formula  symmetry  case  theory  remark  result  measured
Sn₂PtS₄Se₂  -  ultrathin sheet, -0.8% in-plane biaxial strain  DFT (PBE)  -  average distance from each atom to its closest neighbor 2.498 Å; out-of-plane distance between the outermost atoms 3.038 Å; minimum distance from Se to its nearest neighbors 2.526 Å; longest Se–neighbour distance in the first coordination sphere 2.702 Å  -
silver metaniobate (AgNbO₃)  Cmcm, #63  uniaxial strain ∥ [001]: +1%, transverse dimensions constant  DFT (PBEsol)  -  calculated electronic band gap 0.89 eV  unstrained AgNbO3 (perovskite): band gap 2.7 eV (approximate value)
SbAlPAs  P3m1, #156  -  MACE-MPA-0 (machine-learned potential)  doubtful: it relaxed to a cell whose proportions differ from the given one's by over 8%; without LO-TO splitting  maximum zone-center phonon frequency (no LO-TO splitting) 454 cm⁻¹  -
W2Ni3Si  P63/mmc  -1.5% uniaxial strain along [0001]  DFT (PBE)  -  a 4.771 Å; lattice parameter c 7.432 Å; density ρ 12.96 g/cm^3; average distance from each atom to its closest neighbor 2.450 Å; minimum distance from Si to its nearest neighbors 2.326 Å; longest Si–neighbour distance in the first coordination sphere 2.326 Å  -
Li₂SbPO₆  R3̄, #148  -  PET-MAD-S 1.6 (machine-learned potential)  -  elastic tensor component C44 155.2 GPa; Poisson's ratio ν_H in the Hill approximation 0.220; v_L (polycrystal) 8.542 km/s; speed of sound (shear waves, polycrystal) 5.116 km/s; Debye temperature from elastic constants 818.6 K  -
wurtzite zinc monosulfide  -  -  HSE06@PBE  -  calculated E_g^dir 3.219 eV  band gap 3.91 eV (2H, 2 K, gap at Gamma)
zinc monoselenide (ZnSe)  -  -  DFT (PBE)  -  Poisson's ratio ν_H in the Hill approximation 0.293; v_L (polycrystal) 4.269 km/s; speed of sound (shear waves, polycrystal) 2.309 km/s; Debye temperature from elastic constants 267.3 K  Poisson's ratio 0.28 (sphalerite, CVD material), longitudinal speed of sound 4.27 km/s (298 K), transverse speed of sound 2.46 km/s, Debye temperature 271 K (calorimetric, low-temperature heat capacity)
SrSnO2  R3m  -  PBE0@PBE  -  calculated E_g^dir 3.954 eV  -
CdBe₂N₂  P3̄m1, #164  -  GW (G0W0 from LDA)  -  calculated E_g^dir 2.785 eV  -
SrCr4O9  Pmmn  -  PBE+U  -  largest atomic spin magnetic moment 2.250 Bohr magnetons  -
CaSiN2  P-6m2  -  r²SCAN+rVV10  -  calculated electronic band gap 0.00 eV  CaSiN2 (orthorhombic, Pbca): optical gap 4.16 eV (powder, diffuse reflection spectrum)
Ge9Si  R3m  +1.2% biaxial strain in the (0001) plane  DFT (LDA)  -  a 4.008 Å; lattice parameter c 48.22 Å; density ρ 5.062 g/cm^3; average distance from each atom to its closest neighbor 2.427 Å; minimum distance from Ge to its nearest neighbors 2.386 Å; longest Ge–neighbour distance in the first coordination sphere 2.448 Å  -
wurtzite AlN  P63mc  -  PET-OMAD-S (machine-learned potential)  -  softest optical mode frequency at q = 0 (negative if unstable) 224.3 cm⁻¹  -
Hg₄S₃Se  P3m1, #156  in the Cd₄S₃Se lattice  DFT (r2SCAN)  -  polycrystalline shear modulus in the Voigt-Reuss-Hill approximation 12.65 GPa; isotropic Young's modulus in the Voigt–Reuss–Hill (VRH) scheme 35.56 GPa; elastic tensor component C11 81.01 GPa; elastic tensor component C12 57.60 GPa; elastic tensor component C13 49.00 GPa; elastic tensor component C33 92.43 GPa  -
Zr₅Sn₃O  P6₃/mcm, #193  -  DFT (r2SCAN)  -  volume 19.8 Å^3/atom  -
TaReS2Se2  -  sheet  DFT (PBEsol)  -  conduction band minimum below the vacuum level 4.20 eV  -
TiWO5  Pm  -  PET-OMat-S (machine-learned potential)  -  softest optical mode frequency at q = 0 (negative if unstable) -362.1 cm⁻¹  -
ZrSiC₂  P3m1, #156  +1.6% biaxial (0001) strain at constant perpendicular cell length  DFT (PBEsol)  without LO-TO splitting  maximum zone-center phonon frequency (no LO-TO splitting) 800 cm⁻¹  -
CaBi₃  Pm3̄m, #221  in the BaBi₃ lattice  rSCAN  doubtful  near-Fermi-level density of states (DOS, window half-width ≈ 0.2 eV) 0.467 states/eV per atom; mean Fermi velocity ⟨v_F⟩ 9.668 10⁵ m/s  -
Zr₂PtNiSn₂  R3m, #160  -  DFT (r2SCAN)  -  calculated E_g^dir 1.217 eV  -
baddeleyite-type titanium(IV) oxide  -  -  HSEsol  -  calculated E_g^dir 3.735 eV  TiO2 (anatase, I41/amd): smallest direct gap 3.5 eV
CeLaTe₆  -  ultrathin sheet, -0.5% in-plane biaxial strain  DFT (PBEsol)  -  calculated electronic band gap 0.00 eV  -
TiWN  P31m, #157  -  PET-MAD-S 1.6 (machine-learned potential)  -  elastic tensor component C44 123.5 GPa  -
HfZrSe₄  R3̄m, #166  +0.5% (0001) biaxial strain  DFT (PBEsol)  -  calculated electronic band gap 0.00 eV  -